Sc2STe2 (R-3m), +1.6% biaxial strain in the (0001) plane, other dimensions held / MGGAC / calculated bandgap energy 0.61 eV
TlVF6 (R-3) / TASK / calculated bandgap energy 2.67 eV
iron digermanide (P42/mnm, #136) / HSE / calculated bandgap energy 0.64 eV [measured: FeGe2 (I4/mcm): band gap = 0 eV (metallic, no gap)]
Zr5MnRh4 (P4/mmm), on the lattice of Ti5MnRh4 / HSE / calculated bandgap energy 0.00 eV
AuAg2Sn4 (C2/m, #12) / HSE / calculated bandgap energy 0.00 eV
TlCuSe (P63/mmc, #194), at the lattice parameters of KCuSe / r²SCAN / calculated bandgap energy 0.22 eV [measured: TlCuSe (P4/nmm): band gap = 0.56 eV (polycrystal, doped, Arrhenius fit of Hall carrier density)]
CoNiCu3 (Cm, #8), shear strain of +5.4% between the [001] and [010] directions / DFT-LDA / calculated bandgap energy 0.00 eV
CuIrBr6 (C2/m, #12), at the lattice parameters of CuIrCl6 / r2SCAN+D3(BJ) / calculated bandgap energy 0.00 eV
K3TaSeTe3 (R3m, #160) / r²SCAN / calculated bandgap energy 1.61 eV
Hf4CrN4 (I4/m) / HSE / calculated bandgap energy 0.00 eV
Ag9Al5Si (R3) / BLYP / calculated bandgap energy 0.00 eV
Ba3Mg6Pt3Ag2Au (Fmm2, #42), +3% biaxial (010) strain at constant perpendicular cell length / HSE12s / calculated bandgap energy 0.00 eV
xenon (Fm-3m, #225) / HSE06+D3 / calculated bandgap energy 7.38 eV [measured: Xe (solid): band gap = 9.28 eV (Wannier exciton series limit, exciton absorption spectra)]
Hf2VSe4Te2 (C2/m, #12), P = 3 GPa / HSE06+D3(BJ) / calculated bandgap energy 0.00 eV
Tl2LiAlH6 (Fm-3m, #225) / HSE / calculated bandgap energy 1.83 eV
NbMoCu3Al3 (Pmm2, #25), uniaxially strained by +2.4% along [001] / GGA-PBEsol / calculated bandgap energy 0.00 eV
FeCo2InN (P4/mmm, #123) / PBEsol+SOC / calculated bandgap energy 0.00 eV
bismuth bromide (P21/c, #14), under uniaxial strain of +1% in the [010] direction, other dimensions fixed / PBE0@PBE / calculated bandgap energy 4.12 eV
Mg2Ta2O7 (C2/m, #12), at the lattice parameters of Mg2V2O7 / AK13 / calculated bandgap energy 4.00 eV
dinickel nitride (Pbcn, #60) / optB88-vdW / calculated bandgap energy 0.00 eV
Sc2Y2GaSb5 (R-3m) / r2SCAN+SOC / calculated bandgap energy 0.00 eV
Fe7Ni2 (P-3m1, #164), +1.2% isotropic strain within the (0001) plane / HISS / calculated bandgap energy 0.00 eV
Na2LiCa6N3Se3 (C2/m, #12), -1.5% isotropic strain within the (100) plane / DFT-LDA / calculated bandgap energy 0.67 eV
CuO (Cmce), on the lattice of SnO / r2SCAN+rVV10 / calculated bandgap energy 0.00 eV